Simulation summary

w-BN (P63mc) (-1.2% biaxial strain in the (0001) plane) was studied in DFT (PBE) (remark: without LO-TO splitting), where its highest Γ-point phonon frequency equals 1127 cm⁻¹. Experiment gives unstrained BN (hexagonal layered (h-BN), P63/mmc) a highest zone-centre phonon of 1365 cm⁻¹ (powder, Raman spectroscopy).
wurtzite beryllium telluride was studied in DFT (PBEsol) (remark: without LO-TO splitting), where its highest Γ-point phonon frequency equals 509 cm⁻¹. Measurements on BeTe (F-43m) find a highest zone-centre phonon of 461 cm⁻¹ (film, Raman scattering).
Within MACE-MPA-0+D3(BJ) (machine-learned potential), Sr3ZrTi2O9 (strontium zirconium titanium oxide) (P-3m1) (remark: without LO-TO splitting) is found to have a highest Γ-point phonon frequency of 843 cm⁻¹.
ordered W0.5Mo0.5 (Cmmm) was studied in EAM (force field) (remark: without LO-TO splitting), where its highest Γ-point phonon frequency equals 267 cm⁻¹.
Cd2ZnS2Se (I-4m2) ((001)-plane biaxial strain: +1%) was studied in PET-OMat-S (machine-learned potential) (remark: without LO-TO splitting), where its highest Γ-point phonon frequency equals 275 cm⁻¹.
Within DFT (PBEsol), ordered Cd0.5Hg0.5Te (P3m1) (remark: without LO-TO splitting) is found to have a highest Γ-point phonon frequency of 143 cm⁻¹.
SiGe (P21/m) (-1.2% biaxial strain in the (001) plane) was studied in CHGNet 0.3.0 (machine-learned potential) (remark: without LO-TO splitting), where its highest Γ-point phonon frequency equals 468 cm⁻¹. In experiments on Si0.5Ge0.5 (diamond-type random alloy, Fd-3m), the highest zone-centre phonon is 490 cm⁻¹ (film, 300 K, Raman scattering).
K2Hg2AsSb (P-6m2) was studied in DFT (PBEsol) (remark: without LO-TO splitting), where its highest Γ-point phonon frequency equals 167 cm⁻¹.
Within MACE-MPA-0 (machine-learned potential), Ba2ZrNbO6 (barium zirconium niobium oxide) (P4/mmm) (remark: without LO-TO splitting) is found to have a highest Γ-point phonon frequency of 586 cm⁻¹.
Ga2AlN3 (gallium aluminum nitride) (R3) ((0001)-plane biaxial strain: +2.4%) was studied in DFT (PBE) (remark: without LO-TO splitting), where its highest Γ-point phonon frequency equals 660 cm⁻¹.
Within PET-OMat-S (machine-learned potential), CsCl-type cobalt monosilicide (Pm-3m) (remark: without LO-TO splitting) is found to have a highest Γ-point phonon frequency of 266 cm⁻¹. When CoSi (P213) is measured, the highest zone-centre phonon is 420 cm⁻¹ (single crystal, infrared reflectivity).
Within DFT (PBE), Ruddlesden-Popper Ba2ZrO4 (remark: without LO-TO splitting) is found to have a highest Γ-point phonon frequency of 512 cm⁻¹.
Ta2CrC3 (P-3m1) was studied in PET-OMat-S (machine-learned potential) (remark: without LO-TO splitting), where its highest Γ-point phonon frequency equals 626 cm⁻¹.
Within PET-MAD-S 1.6 (machine-learned potential), TiTaSi2 (Pmmm) (remark: without LO-TO splitting) is found to have a highest Γ-point phonon frequency of 408 cm⁻¹.
Within PET-MAD-S 1.6+D3(BJ) (machine-learned potential), rocksalt barium oxide (at 2 GPa) (remark: without LO-TO splitting) is found to have a highest Γ-point phonon frequency of 135 cm⁻¹. In experiments on BaO (Fm-3m) at ambient pressure, the highest zone-centre phonon is 146 cm⁻¹ (infrared TO mode).
Within MACE-MPA-0 (machine-learned potential), KSc2TaO6 (potassium scandium tantalum oxide) (P4mm) (remark: without LO-TO splitting) is found to have a highest Γ-point phonon frequency of 759 cm⁻¹.
Within SevenNet-l3i5+D3(BJ) (machine-learned potential), Mg2SbI (R3m) (remark: without LO-TO splitting) is found to have a highest Γ-point phonon frequency of 293 cm⁻¹.
ordered Nb0.5Ta0.5 (P4/mmm) was studied in DFT (PBE) (remark: without LO-TO splitting), where its highest Γ-point phonon frequency equals 182 cm⁻¹.
Within EAM (force field), the Ti-Ag compound Ti2Ag (I4/mmm) (+3% [110] uniaxial strain) (remark: without LO-TO splitting) is found to have a highest Γ-point phonon frequency of 242 cm⁻¹.
CaF2-type nickel disilicide (-1.6% [001] uniaxial strain) was studied in GFN1-xTB (tight binding) (remark: without LO-TO splitting), where its highest Γ-point phonon frequency equals 212 cm⁻¹.
Within revPBE, B3 beryllium selenide (remark: doubtful; without LO-TO splitting) is found to have a highest Γ-point phonon frequency of 837 cm⁻¹. In experiments on BeSe (F-43m), the highest zone-centre phonon is 501 cm⁻¹ (film, Raman scattering).
CdZnSe2 (P3m1) was studied in DFT (PBEsol) (remark: without LO-TO splitting), where its highest Γ-point phonon frequency equals 210 cm⁻¹.
Within PBE+D3(BJ), HfSnS2Se2 (P3m1) ((0001)-plane biaxial strain: +1.5%) (remark: without LO-TO splitting) is found to have a highest Γ-point phonon frequency of 318 cm⁻¹.
Within r2SCAN meta-GGA, PbSb2O6 (P-31m) (+2.4% biaxial strain in the (10-10) plane, other dimensions held) (remark: without LO-TO splitting) is found to have a highest Γ-point phonon frequency of 635 cm⁻¹.